First-principles data

Crystal & Space group & Functional & E_f [eV per atom] & experimental value \\
\hline
wulfenite (PbMoO4) & I41/a & HSEsol & -1.80 & formation enthalpy = -1060 kJ/mol (solution calorimetry) \\
YMgAl & P-62m & DFT-PBE & -0.34 & - \\